Computed values

Calculations on indium bismuthide in Fm-3m, cubic with MS0 yield a volume of 30 Å³/atom. As measured, InBi (P4/nmm) has a volume of 29.88 Å³/atom (diffraction).
Calculations on MnOsSi2 in P21 with PBEsol yield a volume of 12 Å³/atom.
Calculations on A15 Nb3Ge in Pm-3n with PBEsol yield a volume of 17 Å³/atom. Experiment gives it a volume of 17.25 Å³/atom (diffraction).
Calculations on AuRh7 in Fm-3m, cubic (under uniaxial strain of -2.4% in the [110] direction) with r²SCAN+rVV10 yield a volume of 14 Å³/atom.
Calculations on Ta2Pt2AlIn in P-4m2 with MS1 yield a volume of 19 Å³/atom.
Calculations on OsO4 in I-42m (at 2 GPa) with rev-vdW-DF2 yield a volume of 14 Å³/atom. In experiments on OsO4 (C2) at ambient pressure, the volume is 16.43 Å³/atom (diffraction).
With MACE-MPA-0+D3(BJ) (machine-learned potential), we obtain for 1T-hafnium diselenide in P-3m1, trigonal (under uniaxial strain of -1.5% in the [0001] direction) a volume of 24 Å³/atom.
Calculations on Pt3Au in Cmmm with PBEsol yield a volume of 15 Å³/atom.
With r2SCAN, we obtain for RbTlHg2Sb2 in P-3m1, trigonal a volume of 35 Å³/atom.
Calculations on Ta3Ni4 in I4/mmm, tetragonal ((110)-plane biaxial strain: +1.6%) with r2SCAN yield a volume of 14 Å³/atom.
Calculations on ScNi2Si3 in I4/mmm, tetragonal (under uniaxial strain of +2% in the [100] direction) with N12 yield a volume of 14 Å³/atom.
With rev-vdW-DF2, we obtain for ReTe2Cl12 in P-1, triclinic (under uniaxial strain of -1.2% in the [001] direction) a volume of 27 Å³/atom. As measured, unstrained ReTe2Cl12 (R-3) has a volume of 28.20 Å³/atom (diffraction).
With r2SCAN, we obtain for MgAg2SiTe4 in I-42m, tetragonal (under uniaxial strain of -0.5% in the [110] direction) a volume of 31 Å³/atom.
With r2SCAN, we obtain for CuFeBr2I2 in P1 (+1% biaxial strain in the (010) plane) a volume of 34 Å³/atom.
With HSE06, we obtain for RhPt6Ag3 in P3m1, trigonal (remark: doubtful) a volume of 16 Å³/atom.
With r2SCAN, we obtain for Pt10NiPd in P2/m, monoclinic (remark: doubtful) a volume of 15 Å³/atom.
With MACE-MPA-0 (machine-learned potential), we obtain for Hf2Re3Fe in R-3m, rhombohedral a volume of 17 Å³/atom.
With PBEsol, we obtain for HfZrAg in P4/nmm, tetragonal a volume of 20 Å³/atom.
With HSE06, we obtain for Ti4Nb4Mo4CoCu3 in P-43m, cubic a volume of 15 Å³/atom.
Calculations on Mo2CrPdN in P4/mmm, tetragonal with LDA yield a volume of 12 Å³/atom.
Calculations on Y2ScInN4 in Fmmm with HSE06 yield a volume of 13 Å³/atom.
Calculations on MgCuCl3 in R-3, rhombohedral with HSE06 yield a volume of 23 Å³/atom.
With r2SCAN, we obtain for Ba2CoCuN2 in Pmmm, orthorhombic a volume of 19 Å³/atom.
Calculations on VIrCoSn in F-43m, cubic with PBEsol yield a volume of 14 Å³/atom.